Calculated properties

r²SCAN run on Na3InI2Cl4 (P-1), +2% biaxial strain in the (001) plane finished: volume = 30 Å^3/atom
MS-B86bl run on CsRb2Ir3S6 (Cm, monoclinic), (001)-plane biaxial strain: +1% finished: volume = 22 Å^3/atom
PBEsol run on W2RuN (P-6m2, hexagonal) finished: volume = 12 Å^3/atom
PET-OMat-S (machine-learned potential) run on LaInSe2 (R3m, rhombohedral) finished: volume = 33 Å^3/atom
PET-OMat-S (machine-learned potential) run on 27R-SiC (R3m), -1% uniaxial strain along [0001] finished: volume = 10 Å^3/atom [lab value: unstrained SiC (27-layer polytype, R3m): volume = 10.34 Å³/atom (diffraction)]
r²SCAN run on Ca4PbTe5 (I4/mmm), at 1 GPa finished: volume = 32 Å^3/atom
r²SCAN run on MgY2 (P4/mmm, tetragonal) finished: volume = 30 Å^3/atom
MACE-MPA-0 (machine-learned potential) run on KAlSiO4 (I-4, tetragonal), (110)-plane biaxial strain: +1.2% finished: volume = 16 Å^3/atom [lab value: unstrained KAlSiO4 (P63): volume = 14.35 Å³/atom (diffraction)]
AM05 run on In2Al3As3P2 (R3m) finished: volume = 24 Å^3/atom
PBEsol run on perovskite KZnF3 (Pm-3m) finished: volume = 13 Å^3/atom [lab value: volume = 13.29 Å³/atom (diffraction)]
rVV10 run on Mo2S2SeTe (Cm, monoclinic) finished: volume = 21 Å^3/atom
HSE06 run on Cs3AgF6 (P-1, triclinic), at p = 4 GPa (remark: doubtful: the cells may be in different spin or electronic states, so their differences needn't come from the stated change) finished: volume = 20 Å^3/atom
BLYP run on CdO (cadmium oxide) (Fm-3m, cubic), (001)-plane biaxial strain: +1.2% finished: volume = 14 Å^3/atom [lab value: unstrained CdO (Fm-3m): volume = 12.95 Å³/atom (diffraction)]
r²SCAN run on MgCdZn2S4 (P-42m, tetragonal) finished: volume = 22 Å^3/atom
r²SCAN+D4 run on CdZn4Se2Te3 (R3m, rhombohedral), uniaxially strained by -2% along [1-100] finished: volume = 27 Å^3/atom
SOGGA11 run on YZrCu2Ge2 (P-6m2) finished: volume = 19 Å^3/atom